Computed values

Formula & Symmetry & Case & Theory & Remark & Result & experiment \\
\hline
monoclinic NiCo$_2$Se$_4$(110) surface & - & - & learned potential, on a structure that it relaxed and DFT didn't & - & adsorption energy of atomic hydrogen with the structure optimized and evaluated by a machine-learning potential 0.17 eV & - \\
GaP, doped with 10^18.1 cm⁻³ Zn, grown at 1000 °C with anion share 0 and 10^−2 bar of hydrogen, annealed at 500 °C & - & - & VASP (PBEsol with hybrid band edges) & in holes, at the solubility limit & log10 of the doping limit in cm⁻³ 18.91 & - \\
BaScSn & I4/mmm, no. 139 & face: (0 0 1) & PBE & - & area fraction of {001} facets in the Wulff shape 57 % & - \\
4H-SiC with aluminum doping of 10^19.7 cm⁻³ for a growth temperature of 2000 °C and an anion share of 0.8 & - & - & HSE06 with charged-cell correction & - & acceptor depth 0.213 eV & - \\
BaZn & Pm-3m & - & PBE & - & ΔH$_f$ -0.18 eV atom⁻¹ & - \\
CaYAu & F$\bar{4}$3m, no. 216 & - & r2SCAN & - & computed band-gap energy 0.00 eV & - \\
silicon containing 10^18 boron atoms per cm³ and grown at 1100 °C & - & - & VASP (PBEsol with hybrid band edges) & - & log10 hole carrier concentration (cm-3) 17.95; log10(compensating charge concentration [cm^-3]) 12.23; decimal logarithm of the solubility in atoms per cubic centimetre 19.78; dopant supersaturation -0.666 eV & - \\
brannerite-type zinc metavanadate & - & - & r2SCAN+rVV10 & - & mean atomic volume 10.8 A^3/atom & ZnV2O6 (C2): volume = 11.07 Å³/atom (diffraction) \\